GGA-PBE gives the (110) surface of L10 NiPt [P4/mmm] (11.5 Å film) a WF of 5.26 eV.

GGA-PBE predicts that the (100) face of Ti2Ni2GeSi [Pmn21] (slab thickness = 7.4 Å) has a WF of 4.42 eV.

GGA-PBEsol gives the (110) surface of CuAl7 [Pmmm] (9.1 Å film) a WF of 4.11 eV.

GGA-PBE gives the (10-10) face of MnBi [P63/mmc] (slab thickness = 14.9 Å) a WF of 4.29 eV.

Measurements on IrSi (Pnma) find a work function of 5.08 eV (photoemission in UHV). GGA-PBE gives the (100) face of orthorhombic IrSi (slab thickness = 5.5 Å) a WF of 5.16 eV.

GGA-PBE gives a neutral S vacancy (next to 2 Hf and 1 Zr) in a sheet of HfZrS4 (36-atom cell) a WF of 5.08 eV.

GGA-PBE predicts that the (010) surface of PbSi2Ge3 [Imm2] (6.1 Å film) has a WF of 4.55 eV.

RPBE predicts that an ultrathin sheet of NbWS4 [Cm] (2 layers thick) has a WF of 5.89 eV.